potassium metaantimonate (R3̄, #148) by DFT-PBE → density 4.307 g/cm³, mean distance to the nearest neighbour 2.146 Å, lattice constant a 5.476 Å, lattice constant c 18.60 Å, mean distance from the K site to its 3 nearest neighbours 2.616 Å [measured: a = 5.361, c = 18.211 Å (diffraction)]
NbTa₃Se₁₀ (Pmm2, #25) by DFT-PBEsol → density of states within about 0.4 eV of the Fermi level 0.456 states/eV per atom
In2Al4Sb3As3 (Cm) by DFT-PBEsol → energy of formation -0.20 eV per atom
Si5C (I-4m2), -2% uniaxial strain along [001] by DFT (r2SCAN) → density of states within about 0.2 eV of the Fermi level 0.030 states/eV per atom
strontium stannate (P4/mbm, #127) by DFT-PBE → energy of formation -2.21 eV per atom
ZrMo2O8, sheet, +0.5% biaxial strain in its plane by CHGNet 0.3.0+D3(BJ) (machine-learned potential) → energy relative to the unstrained cell 0.224 meV/atom, mean in-plane stress, positive in tension 0.254 N/m
AlCr₂As (P2₁, #4), (100) plane strained biaxially by -3% by PET-OMat-S (machine-learned potential) → energy relative to the unstrained cell 17.11 meV/atom, mean in-plane stress, positive in tension -7.230 GPa
W₂CoTa (F4̄3m, #216), (001) plane strained biaxially by +3% by SevenNet-0 (machine-learned potential) (remark: not the ground state) → energy relative to the unstrained cell 11.91 meV/atom, mean in-plane stress, positive in tension 4.054 GPa
CuNiRh (P3m1, #156) by LAK → density of states within about 0.2 eV of the Fermi level 0.517 states/eV per atom, mean Fermi velocity 5.769 10⁵ m/s, spin polarisation near the Fermi level -26.25 %, largest spin moment on one atom 0.972 μB
W₂CuCdO₈ (P2, #3) by SevenNet-l3i5 (machine-learned potential) → volume 12.4 Å³ per atom
Hg₄MgO₅ (R3m, #160) by MACE-MPA-0 (machine-learned potential) → volume 17.2 Å³ per atom
Ni₄PdPtFe₂ (Pmmm, #47), (001) plane strained biaxially by -1% by DFT-PBEsol → lattice constant a 3.575 Å, lattice constant b 3.591 Å, lattice constant c 7.330 Å, density 11.44 g/cm³, mean distance to the nearest neighbour 2.533 Å, shortest distance from Fe to its first shell of neighbours 2.533 Å